DFT results

Formula, Space group, Case, Method, Average volume per atom [Å^3/atom], measured
AsF₄, "P1, No. 1", at 4.5 GPa, rVV10, 12.0, -
Sn₂Pb₂S₃Te, "Cm, No. 8", -, DFT (PBEsol), 26.5, -
AuSrBaP, "F4̄3m, No. 216", -, r2SCAN meta-GGA, 28.6, -
vacancy-ordered double perovskite ZrCs₂Br₆, "Fm3̄m, No. 225", -, DFT (PBEsol), 35.0, -
In4PAs2Sb, Pmm2, -, GFN1-xTB (tight binding), 29.0, -
WCo3Al2, P4/mmm, +0.75% biaxial strain in the (001) plane, r2SCAN meta-GGA, 11.8, -
In₂ScYN₄, "P4/mmm, No. 123", +1.2% biaxial strain in the (001) plane, PET-OMAD-S (machine-learned potential), 13.0, -
AgCaBaNaBr₆, "R3, No. 146", -, DFT (PBEsol), 31.6, -
Al₃Ga₄NP₆, "R3m, No. 160", -, PET-MAD-S 1.6 (machine-learned potential), 18.9, -
Ta₆C₅, "C2/m, No. 12", -, N12, 11.6, -
PdPtFe₂, "P4/mmm, No. 123", -, SevenNet-0 (machine-learned potential), 13.9, -
GaIn₂AlO₆, "P6̄m2, No. 187", -, r2SCAN meta-GGA, 11.2, -
La2CuAl3, P3m1, -, SG4, 22.9, -
Sb2Se2Te, R-3m, -3% uniaxial strain along [11-20], DFT-LDA, 26.8, unstrained Sb2Se2Te (R3m): volume 28.79 Å³/atom (diffraction)
RuNO₂F₆, "Cmmm, No. 65", at 3 GPa, SevenNet-0+D3(BJ) (machine-learned potential), 12.5, -
Al₂Au₃PdMg₄, "C2, No. 5", -, MACE-MPA-0 (machine-learned potential), 18.8, -
L12 Pt₃Ti, -, -, DFT (PBEsol), 14.8, volume 14.80 Å³/atom (diffraction)
Mg2TeSe, P4/nmm, 2 + 2 superlattice, r2SCAN meta-GGA, 23.5, -
Nb₃Hf₂TiC₃, "R3, No. 146", -, DFT (PBEsol), 14.2, -
GaPt₂Lu₂, "C2/m, No. 12", -, HSE06 hybrid DFT, 19.9, -
TlCsSe, "P4/nmm, No. 129", -, r2SCAN meta-GGA, 39.0, -
anticotunnite Li₂S, -, -, PET-OMat-S (machine-learned potential), 14.4, Li2S (Fm-3m): volume 15.62 Å³/atom (diffraction)
Ga₅CoLa, "P4/mmm, No. 123", -, HSE06 hybrid DFT, 18.4, -
Pt₂ZrO₆, "P3̄1m, No. 162", -, DFT (PBEsol), 11.4, -